[DFT (PBEsol)] AgZn5 (I4/mcm): mean atomic volume = 15.9 Å3/atom
[DFT (PBEsol)] Cd2N (Pbcn): mean atomic volume = 16.5 Å3/atom
[DFT (r2SCAN)] FeSeO (P21/c): mean atomic volume = 11.9 Å3/atom
[DFT (r2SCAN)] FeIr2Ga3 (P4/mmm): mean atomic volume = 13.1 Å3/atom
[DFT (PBEsol)] ruthenium monoboride (P-6m2), external pressure of 6 GPa: mean atomic volume = 9.7 Å3/atom
[rigid-ion Morse (force field)] Mg2Zn2SiGeO8 (Cm), external pressure of 16 GPa: mean atomic volume = 9.7 Å3/atom
[DFT (LDA)] TiCrIr6 (P4/mmm): mean atomic volume = 13.5 Å3/atom
[r2SCAN+D3(BJ)] C4H5BrN2O (P-1), external pressure of 3 GPa: mean atomic volume = 9.3 Å3/atom; vs experiment: C4H5BrN2O (P-1) at ambient pressure: volume = 11.53 Å³/atom (293 K, diffraction)
[PET-OMAD-S (machine-learned potential)] BaW2O6 (P-31m): mean atomic volume = 15.2 Å3/atom
[SevenNet-l3i5 (machine-learned potential)] CdAlF5 (Immm): mean atomic volume = 13.7 Å3/atom
[PET-MAD-S 1.6 (machine-learned potential)] KClF6 (R-3m), biaxial ε∥ = -0.8%, (11-20) plane: mean atomic volume = 14.6 Å3/atom
[rev-vdW-DF2] Al4N2PAs (Pmm2): mean atomic volume = 19.7 Å3/atom
[DFT (PBEsol)] Rb2KHoF6 (I4/m): mean atomic volume = 19.5 Å3/atom
[hybrid DFT (HSE06)] Nb11Mo (Cmmm): mean atomic volume = 17.6 Å3/atom
[PET-OMat-S+D3(BJ) (machine-learned potential)] K2LiScBr6 (P4/mbm): mean atomic volume = 29.4 Å3/atom
[DFT (PBEsol)] CeNiCd (P-62m): mean atomic volume = 19.7 Å3/atom